Computed values

Within r²SCAN, ordered HgSe0.5Te0.5 in No. 122 is found to have a formation energy of -0.22 eV per atom.
Within GGA-PBEsol, CsLiTe in No. 187 is found to have a bulk modulus of 18 GPa.
ordered ZnSe0.75Te0.25 in No. 121 was studied in r²SCAN+D4, where its volume equals 23.8 Å³ per atom.
KTlAgTaSe4 in No. 23 (cell parameters taken from KTlInTaSe4) was studied in HSE, where its computed smallest direct gap equals 2.113 eV.
ordered HfSi0.5Ge0.5O4 in No. 119 was studied in GGA-PBEsol, where its computed band gap equals 4.82 eV.
Within OFR2, TiPdAl in No. 194 (ε_biax = +2% in the (0001) plane) is found to have a volume of 15.3 Å³ per atom.
Fe2NiGa in No. 216 was studied in r²SCAN-L, where its volume equals 11.7 Å³ per atom. In experiments on Fe2NiGa (Fm-3m), the volume is 12.07 Å³/atom (diffraction).
ordered Ga0.4Al0.6Sb in No. 8 was studied in HSE, where its volume equals 29.2 Å³ per atom.